Simulation summary

formula  symmetry  case  lab value  functional  mean atomic volume [Å³ per atom]
InGa3O6  R3  -1% biaxial strain in the (0001) plane  -  PBEsol  10.3
PbTiO2S  P4/mmm  -  -  r2SCAN  15.4
rhombohedral HgZnSSe  R3m  -1% biaxial strain parallel to (0001)  -  PET-OMAD-S (machine-learned potential)  23.4
monoclinic PdNi3Ge2Si2  Pm  -1.5% biaxial strain parallel to (010)  -  MACE-MPA-0 (machine-learned potential)  13.5
smithsonite (ZnCO3)  R-3c  -  volume = 9.39 Å³/atom (diffraction)  r2SCAN  9.4
hexagonal InN  P-6m2  -  InN (P63mc): volume = 15.39 Å³/atom (diffraction)  PBE  13.6
trigonal TaWS2Se2  P3m1  external pressure of 2 GPa  -  PBE+D3(BJ)  18.7
cubic RuWNiAl  F-43m  -  -  PBE  13.6
WZ InP  -  -  InP (F-43m): volume = 25.03 Å³/atom (diffraction)  PBEsol  25.3
orthorhombic CsLaAl2Ge2  Pmm2  -  -  PET-MAD-S 1.6 (machine-learned potential)  27.2
hexagonal Na6GeTe  P-6m2  -  -  PET-OMat-S (machine-learned potential)  29.6
rhombohedral CaSrF2I2  R-3m  -  -  PET-MAD-S 1.6+D3(BJ) (machine-learned potential)  27.4
TaNbP2  Imm2  +1.2% biaxial strain in the (010) plane  -  r2SCAN  16.1
rhombohedral SnCdSSe  R3m  -  -  MACE-MPA-0 (machine-learned potential)  24.4
hexagonal WSbF  P-6m2  external pressure of 1 GPa  -  rev-vdW-DF2  17.6
tetragonal SrC2  -  -  volume = 19.09 Å³/atom (diffraction)  PBEsol  18.7
cubic perovskite CsCdCl3  -  -3% biaxial strain parallel to (001)  unstrained CsCdCl3 (Pm-3m): volume = 28.12 Å³/atom (diffraction)  PBEsol  27.2
hexagonal K3Cl2I  P-6m2  external pressure of 6 GPa  -  SevenNet-l3i5+D3(BJ) (machine-learned potential)  27.9
monoclinic HfCl4  P2/c  -  volume = 27.35 Å³/atom (diffraction)  vdW-DF-cx  26.9
trigonal Ni6AuCu2Sn3  P-3m1  -1% biaxial strain parallel to (0001)  -  MACE-MPA-0 (machine-learned potential)  13.7
PbTiO3  Imma  -  PbTiO3 (P4mm): volume = 12.66 Å³/atom (90 K, diffraction)  MACE-MPA-0 (machine-learned potential)  12.6
CuAu-I ordered In0.5Ga0.5As  -  -  -  PET-OMat-S (machine-learned potential)  26.7
trigonal Hg3SSeTe  P3m1  -  -  PBEsol  29.4
B2NP  P-6m2  -  -  r²SCAN+rVV10  12.4